Computed values

Formula	Space group	Case	experiment	Functional	Average volume per atom [Å³/atom]
AlCr₃B₄	Pmmm	-	volume 8.83 Å³/atom (diffraction)	r2SCAN meta-GGA	8.7
Li6SeS2	Immm	-	-	DFT (PBE)	16.3
Co₂FeTi₃	P4/mmm	-	-	r2SCAN meta-GGA	13.3
Ti₂NiS₄	Fd3̄m	-	-	DFT (PBEsol)	16.6
CsSrBrCl2	Cmcm	-	-	r²SCAN+rVV10	34.5
AlFr₃Cl₆	C2/m	-	-	r²SCAN+rVV10	33.5
Mn3In	P63/mmc	-	-	r2SCAN meta-GGA	16.8
VBa₂KS₅	I4/mcm	-	-	DFT (PBE)	28.3
LiPd3	Cmmm	-	-	DFT (PBEsol)	14.0
AlNiMgSc	Cmc2₁	-	-	r2SCAN meta-GGA	17.1
TlAuAc₂	Fm3̄m	spin-unpolarized	-	r2SCAN meta-GGA	32.5
MnPa₂Si₄	Amm2	-	-	r2SCAN meta-GGA	18.1